DFT results

Ni3 Pd1 (#139) by r2SCAN => ΔE$_{f}$ 0.04 eV atom⁻¹
Al6 Hg4 Te13 (#217) by r2SCAN+rVV10 => ΔE$_{f}$ -0.24 eV atom⁻¹
V2SiO4 (Pmma) by r2SCAN => ΔE$_{f}$ -2.60 eV atom⁻¹
B2 Fe1 Mn2 (#59) by r2SCAN => ΔE$_{f}$ -0.34 eV atom⁻¹
In1 Mg2 N1 S4 Zn2 (#156) by r2SCAN => ΔE$_{f}$ -1.05 eV atom⁻¹
Ca1 O3 Pd1 (#62) by r2SCAN => ΔE$_{f}$ -1.65 eV atom⁻¹
Fe3 Ge1 Mn2 (#194) by r2SCAN => ΔE$_{f}$ -0.02 eV atom⁻¹
eta-Ti$_{4}$Fe$_{2}$O by r2SCAN => ΔE$_{f}$ -0.96 eV atom⁻¹
Ga3 O6 Tl1 (#33) by r2SCAN+rVV10 => ΔE$_{f}$ -1.79 eV atom⁻¹
Al1 Hf1 (#166) by r2SCAN => ΔE$_{f}$ -0.47 eV atom⁻¹; vs experiment: Al1 Hf1 (Cmcm): formation enthalpy -79.79 kJ/mol (direct synthesis calorimetry)
C3 W7 (#173) by r2SCAN => ΔE$_{f}$ 0.01 eV atom⁻¹
C2 N1 Ta6 (#162) by r2SCAN+rVV10 => ΔE$_{f}$ -0.83 eV atom⁻¹